Computed values

PBE+D4 predicts that As1 Li2 P1 Zn2 (R3m, No. 160) ((0001) in-plane biaxial strain of +3.6%, no out-of-plane cell relaxation) has a theoretical band gap of 0.59 eV.
GGA-PBE predicts that C2 Cs1 Lu1 O6 (C2/c, No. 15) (uniaxial strain ∥ [100]: +2%) has a mean electron mass of 1.01 m_e.
Experimentally, unstrained AlRu (Pm-3m) has a bulk modulus of 208 GPa (polycrystal, experimental column of Table 8). GGA-PBE predicts that B2 AlRu (fixed TiRu cell) has a bulk modulus of 145 GPa.
As measured, CoTi (Pm-3m) has a shear modulus of 54 GPa, a Young's modulus of 143 GPa, a C11 of 203 GPa (rectangular parallelepiped resonance), a C12 of 129 GPa (rectangular parallelepiped resonance) and a C44 of 68 GPa (rectangular parallelepiped resonance). DFT-LDA predicts that B2 CoTi (Pm-3m) (remark: doubtful) has a shear modulus (Hill average) of 39.58 GPa, a Young's modulus (Hill average) of 111.8 GPa, an elastic constant C11 of 239.5 GPa, an elastic constant C12 of 197.0 GPa, an elastic constant C44 of 59.91 GPa and a Poisson's ratio (Hill average) of 0.412.
GGA-PBEsol predicts that hexagonal dinickel silicide has a density of states within about 0.2 eV of the Fermi level of 0.574 states/eV per atom.
r2SCAN+rVV10 predicts that RbLiTa2O6 (Pmm2) (remark: doubtful) has a hole mass (harmonic mean over directions) of 1.686 m_e.
DFT-LDA gives Li1 Nb1 O6 Sr1 Zr1 (F-43m, No. 216) an energy of formation of -3.16 eV/atom.
SevenNet-l3i5 (machine-learned potential) gives yttrium niobate (YNbO4) (P2/c, No. 13) a shear modulus (Hill average) of 59.13 GPa, a Young's modulus (Hill average) of 155.5 GPa, a Poisson's ratio (Hill average) of 0.315, a longitudinal speed of sound in a polycrystal of 6.383 km/s, a transverse speed of sound in a polycrystal of 3.319 km/s and an elastic Debye temperature of 474.3 K.
GGA-PBEsol predicts that the silver aluminum platinum fluoride AgAlPt2F12 (P-1, No. 2) (remark: doubtful) has a mean electron mass of 3.92 m_e.
DFT-LDA gives the molybdenum cobalt silicide MoCo3Si8 (Cmmm, No. 65) a theoretical band gap of 0.00 eV.
GGA-PBEsol predicts that B2 ZrPd (Pm-3m) has a volume of 18.1 Å³/atom.
PET-OMat-S (machine-learned potential) predicts that the sodium nickel cobalt arsenide Na2NiCoAs2 (P-4m2, No. 115) (-1.5% (110) biaxial strain) has a volume of 17.8 Å³/atom.
Measurements on BiOCl (P4/nmm) find a volume of 18.59 Å³/atom (diffraction). MACE-MPA-0+D3(BJ) (machine-learned potential) predicts that bismoclite (bismuth chloride oxide) has a volume of 18.6 Å³/atom.
r²SCAN predicts that the lanthanum tantalum oxide LaTa3O9 (C2/m, No. 12) (remark: doubtful) has a mean electron mass of 0.49 m_e.
In the lab, unstrained MnB2 (AlB2 type, P6/mmm) shows a saturation moment per atom of 0.0833 μB (bulk magnetic measurements). GGA-PBEsol gives manganese diboride (MnB2) (P6/mmm, No. 191) ((0001) in-plane biaxial strain of +1.6%, no out-of-plane cell relaxation) a net moment of 0.00 μB/atom.
GGA-PBEsol gives CuGaCd intermetallic (Pmmm, No. 47) a volume of 17.7 Å³/atom.